LDA gives monoclinic GaAuCl₄ (C2/m) a computed smallest direct gap of 1.139 eV.
HSE06@PBE predicts that trigonal ordered ZnS₀.₅Se₀.₅ (P3m1) (+1.5% equibiaxial strain in (0001)) has a computed smallest direct gap of 2.750 eV.
r2SCAN+D4 gives 2H beta-GaSe a computed smallest direct gap of 1.301 eV. Experiment gives GaSe (P63/mmc) a smallest direct gap of 1.97 eV (powder, diffuse reflectance).
B3LYP predicts that CuAu-ordered InGaSb2 (P-4m2) (remark: doubtful: the run may have ended in a false, metastable or unconverged electronic or spin state) has a computed smallest direct gap of 0.433 eV. As measured, Ga0.5In0.5Sb (alloy, F-43m) has a band gap of 0.43 eV.
HSE06@PBE gives zinc-blende ZnS a computed smallest direct gap of 3.341 eV. In the lab, it shows a band gap of 3.8 eV (cubic, single crystal).
GW (G₀W₀@PBE) predicts that trigonal BeCl₂ (P3̄m1) has a computed smallest direct gap of 8.673 eV.
HSE06+D3(BJ) gives hexagonal Si₃P₄ (P6₃/m) (at 1 gigapascals) a computed smallest direct gap of 0.631 eV.
LDA predicts that I-AuBr (-1% equibiaxial strain in (110)) (remark: doubtful: it relaxed to a cell whose proportions differ from the given one's by over 8%) has a computed smallest direct gap of 1.073 eV.